DFT results

crystal & symmetry & method & remark & result & measured \\
\hline
MnO$_{3}$Y & P6$_{3}$cm & r²SCAN & the magnetic order is undecided & largest atomic magnetic moment 3.17 Bohr magnetons; magnetic polarization J 0.25 T; energy of the lowest non-ferromagnetic order relative to the ferromagnetic state -39 meV per magnetic atom & ordered moment 2.9 μB (hexagonal, for Mn, 30 K, neutron powder diffraction); MnO3Y (hexagonal, P63cm): saturation moment per atom 0.04 μB (in a saturating field, average per Mn over oxygen-deficient strained film on Al2O3 with coexisting ferromagnetic and antiferromagnetic regions, SQUID magnetometry) \\
Co$_{12}$Mn$_{5}$Y$_{2}$ & R-3m & r²SCAN & - & largest atomic magnetic moment 3.53 Bohr magnetons; magnetic polarization J 1.64 T; modulus of the electron spin polarization P(E$_{F}$) 31 %; energy of the lowest non-ferromagnetic order relative to the ferromagnetic state 34 meV per magnetic atom & - \\
AuGa$_{3}$Sc$_{4}$ & Pm & r2SCAN+rVV10 & the magnetic order is undecided & largest atomic magnetic moment 0.06 Bohr magnetons; magnetic polarization J 0.03 T; modulus of the electron spin polarization P(E$_{F}$) 6 %; energy of the lowest non-ferromagnetic order relative to the ferromagnetic state 1 meV per magnetic atom & - \\
La16Ni7SnIr8O48 & P-1 & r2SCAN+U & the magnetic order is undecided & largest atomic magnetic moment 1.68 Bohr magnetons; magnetic polarization J 0.05 T; modulus of the electron spin polarization P(E$_{F}$) 97 %; energy of the lowest non-ferromagnetic order relative to the ferromagnetic state -4 meV per magnetic atom & - \\
Ca$_{4}$MnO$_{5}$ & C2/m & r2SCAN+U & - & largest atomic magnetic moment 4.35 Bohr magnetons; magnetic polarization J 0.00 T; energy of the lowest non-ferromagnetic order relative to the ferromagnetic state -2 meV per magnetic atom & - \\
CaMo$_{16}$O$_{44}$ & R-3 & r²SCAN & the magnetic order is undecided & largest atomic magnetic moment 0.14 Bohr magnetons; magnetic polarization J 0.03 T; modulus of the electron spin polarization P(E$_{F}$) 97 % & - \\
As$_{2}$Ba$_{2}$MnO$_{8}$ & P2$_{1}$/c & r2SCAN+U & - & largest atomic magnetic moment 4.21 Bohr magnetons; magnetic polarization J 0.00 T; energy of the lowest non-ferromagnetic order relative to the ferromagnetic state -2 meV per magnetic atom & - \\
Al$_{15}$Ge$_{16}$NiO$_{48}$ & C2 & r²SCAN & - & largest atomic magnetic moment 0.85 Bohr magnetons; magnetic polarization J 0.01 T; energy of the lowest non-ferromagnetic order relative to the ferromagnetic state 486 meV per magnetic atom & - \\
Cd$_{4}$MnSe$_{4}$Te & I-4 & r2SCAN+rVV10 & - & largest atomic magnetic moment 4.30 Bohr magnetons; magnetic polarization J 0.00 T; energy of the lowest non-ferromagnetic order relative to the ferromagnetic state -4 meV per magnetic atom & - \\
Ga$_{8}$In$_{7}$Sb$_{16}$V & I-42m & r2SCAN+rVV10 & - & largest atomic magnetic moment 2.08 Bohr magnetons; magnetic polarization J 0.00 T; energy of the lowest non-ferromagnetic order relative to the ferromagnetic state -7 meV per magnetic atom & - \\
NPSc$_{3}$ & Cmcm & r2SCAN+rVV10 & - & largest atomic magnetic moment 0.15 Bohr magnetons; magnetic polarization J 0.00 T; modulus of the electron spin polarization P(E$_{F}$) 0.00 %; energy of the lowest non-ferromagnetic order relative to the ferromagnetic state -7 meV per magnetic atom & - \\
GaIr$_{3}$Np$_{2}$ & P6$_{3}$/mmc & r²SCAN & - & largest atomic magnetic moment 3.34 Bohr magnetons; magnetic polarization J 0.00 T; modulus of the electron spin polarization P(E$_{F}$) 0.00 %; energy of the lowest non-ferromagnetic order relative to the ferromagnetic state -49 meV per magnetic atom & - \\